Q: What does DFT (PBE) give for a two-dimensional (2D) nanosheet of V2MoReS8 (+3% uniaxial strain in its plane, at right angles to a shortest lattice vector)?
A: The computed band-gap energy is 0.00 eV.

Q: What does DFT (PBEsol) give for AuAg9In2 (space group Cmmm) (-0.8% uniaxial strain along [100]) (remark: doubtful)?
A: The ΔE vs. the undeformed cell is 0.512 meV atom⁻¹.

Task: estimate the HSE06@PBE result for CdSnO3 (space group R32).
Answer: computed minimum direct energy gap 2.022 eV
When CdSnO3 (Pnma) is measured, the optical gap is 3.0 eV (at an unstated temperature).

Task: estimate the MACE-MPA-0 (machine-learned potential) result for hexagonal GdH3O3 (+1% biaxial strain in the (0001) plane).
Answer: atomic volume 9.3 Å3/atom
In the lab, unstrained GdH3O3 (P63/m) shows a volume of 9.00 Å³/atom (diffraction).

Q: What does r2SCAN meta-GGA give for HfNb3Se8 (space group P-4m2) (at 1 GPa) (remark: doubtful)?
A: The D(E) averaged from about 0.4 eV below to about 0.4 eV above E_F is 0.829 states/eV per atom.

Q: What does rev-vdW-DF2 give for 1T-TiSSe?
A: The C13 is 12.54 GPa, the C33 is 44.22 GPa and the C44 is 15.01 GPa.

Q: What does PBE+U give for Ag4VOsO6 (space group C2)?
A: The atomic volume is 14.1 Å3/atom.

Q: What does SevenNet-0 (machine-learned potential) give for KLiTa2O6 (space group R3m) (remark: without LO-TO splitting)?
A: The maximum zone-center phonon frequency (no LO-TO splitting) is 909 cm-1.

Task: estimate the LAK result for Nd2NiO4 (space group I4/mmm) (-2% biaxial strain in the (110) plane).
Answer: total magnetic moment per atom 0.86 Bohr magnetons per atom

Q: What does DFT-LDA give for ScNbCo2Sb2 (space group R3m)?
A: The cell parameter a is 4.170 Å, the unit-cell parameter c is 20.39 Å, the theoretical density is 8.099 g/cm3 and the mean nearest-neighbor separation is 2.500 Å.

Task: estimate the DFT (PBE) result for Hf3NbN4 (space group C2/m) (C2/m order with 46% unlike pairs).
Answer: D(E) averaged from about 0.4 eV below to about 0.4 eV above E_F 0.309 states/eV per atom and energy relative to the C2/m ordering with 42% unlike pairs 5.084 meV atom⁻¹

Q: What does DFT (PBE) give for ScHgInC2 (space group P-4m2)?
A: The computed band-gap energy is 0.00 eV.